Computed values

Crystal & Symmetry & Case & Theory & Remark & Result & measured \\
\hline
NaCl-type HgS & - & - & vdW-DF3-opt2 & - & density of states within about 0.2 eV of the Fermi energy 0.497 states/eV per atom; mean Fermi speed 5.458 10⁵ m/s & - \\
HfMnCoRh intermetallic & #216 & - & PBEsol+SOC & - & density of states within about 0.2 eV of the Fermi energy 0.505 states/eV per atom; largest on-site spin moment 3.587 μ_B; maximum on-site orbital magnetic moment (absolute value) 0.053 μ_B & - \\
iridium boride IrB2 & #59 & - & r2SCAN meta-GGA & - & density of states within about 0.2 eV of the Fermi energy 0.261 states/eV per atom & - \\
VNb7 intermetallic & #123 & - & DFT (PBEsol) & - & density of states within about 0.2 eV of the Fermi energy 1.562 states/eV per atom & - \\
TiTaNiAl5 intermetallic & #3 & - & LAK & - & density of states within about 0.2 eV of the Fermi energy 0.588 states/eV per atom & - \\
Ca4LiSn2 intermetallic & #166 & - & DFT-LDA & - & density of states within about 0.2 eV of the Fermi energy 0.470 states/eV per atom & - \\
Pt2In & P63/mmc & -2% biaxial strain in the (0001) plane & r2SCAN meta-GGA & - & density of states within about 0.2 eV of the Fermi energy 0.237 states/eV per atom; strain energy per atom 18.53 meV/atom; mean in-plane stress σ_∥ (positive = tensile) -9.078 GPa & - \\
CuZr intermetallic & #8 & uniaxial [001] strain of -4.5% & revTPSS & - & density of states within about 0.2 eV of the Fermi energy 0.987 states/eV per atom & - \\
Ti5NbC3 & P31m & - & SCAN+rVV10 & - & density of states within about 0.2 eV of the Fermi energy 0.797 states/eV per atom & - \\
SrMg2La intermetallic & #225 & - & r2SCAN meta-GGA & - & density of states within about 0.2 eV of the Fermi energy 0.942 states/eV per atom; mean Fermi speed 3.448 10⁵ m/s; G_Hill 17.12 GPa; polycrystalline Young's modulus (Hill) 42.38 GPa; elastic tensor component C11 38.32 GPa; elastic tensor component C12 21.28 GPa & - \\
TaNbN2 & Pmma & - & DFT-LDA & - & density of states within about 0.2 eV of the Fermi energy 0.193 states/eV per atom & - \\
titanium sulfide Ti2S3 & #148 & uniaxial [11-20] strain of -1.5% & HSE06 hybrid DFT & - & density of states within about 0.2 eV of the Fermi energy 0.328 states/eV per atom; strain energy per atom 1.863 meV/atom; tension-positive uniaxial stress -2.346 GPa & - \\
VIrRhCo intermetallic & #47 & pressure: 2 GPa & r2SCAN+rVV10 & - & density of states within about 0.2 eV of the Fermi energy 0.518 states/eV per atom; mean Fermi speed 4.527 10⁵ m/s & - \\
Co3NiAl4 & P3m1 & - & DFT (PBEsol) & - & density of states within about 0.2 eV of the Fermi energy 0.920 states/eV per atom; spin polarization near the Fermi level -41.01 %; largest on-site spin moment 1.345 μ_B & - \\
Ga3InPNSb2 & #25 & - & DFT (PBEsol) & - & density of states within about 0.2 eV of the Fermi energy 0.222 states/eV per atom & - \\
YZr2Co3 intermetallic & #123 & - & DFT-LDA & doubtful & density of states within about 0.2 eV of the Fermi energy 1.008 states/eV per atom; largest on-site spin moment 0.000 μ_B & - \\
iron rhodium germanide FeRh2Ge & #225 & in the unit cell of FeCo2Ge & r2SCAN meta-GGA & - & density of states within about 0.2 eV of the Fermi energy 0.874 states/eV per atom; mean Fermi speed 2.573 10⁵ m/s; spin polarization near the Fermi level -72.11 %; largest on-site spin moment 3.048 μ_B & - \\
Heusler AlCo2Ta & - & under biaxial strain of +2% in the (110) plane, other dimensions fixed & r2SCAN meta-GGA & - & density of states within about 0.2 eV of the Fermi energy 0.205 states/eV per atom; mean Fermi speed 4.870 10⁵ m/s; spin polarization near the Fermi level 99.99 %; largest on-site spin moment 1.184 μ_B & unstrained AlCo2Ta (Fm-3m): ordered moment 0.75 μB (for Co) \\
neptunium phosphide NpP & #221 & - & rVV10 & - & density of states within about 0.2 eV of the Fermi energy 1.935 states/eV per atom; mean Fermi speed 1.657 10⁵ m/s; spin polarization near the Fermi level 91.31 %; G_Hill 11.99 GPa; polycrystalline Young's modulus (Hill) 34.56 GPa; largest on-site spin moment 3.543 μ_B & NpP (Fm-3m): ordered moment 2.2 μB (for Np) \\
copper gold gallium selenide Cu2AuGaSe4 & #121 & ε_biax = -1% in the (100) plane & DFT (PBEsol) & doubtful: the average over energy may be far from the value at the Fermi level itself, and can even change the other way & density of states within about 0.2 eV of the Fermi energy 0.591 states/eV per atom & - \\
indium oxide In2O & #74 & - & DFT (PBEsol) & - & density of states within about 0.2 eV of the Fermi energy 0.296 states/eV per atom & - \\
FeCo3 & I4/mmm & - & DFT (PBEsol) & - & density of states within about 0.2 eV of the Fermi energy 1.086 states/eV per atom; mean Fermi speed 3.049 10⁵ m/s; spin polarization near the Fermi level -56.12 %; G_Hill 99.72 GPa; polycrystalline Young's modulus (Hill) 261.4 GPa; elastic tensor component C11 300.9 GPa & - \\
tantalum niobium palladium sulfide TaNbPdS6 & #8 & - & r2SCAN meta-GGA & - & density of states within about 0.2 eV of the Fermi energy 0.118 states/eV per atom & - \\
FeRhCu2 & P4/mmm & - & r2SCAN meta-GGA & - & density of states within about 0.2 eV of the Fermi energy 0.629 states/eV per atom; mean Fermi speed 3.290 10⁵ m/s; spin polarization near the Fermi level -56.95 %; G_Hill 63.50 GPa; polycrystalline Young's modulus (Hill) 171.0 GPa; elastic tensor component C11 231.1 GPa & - \\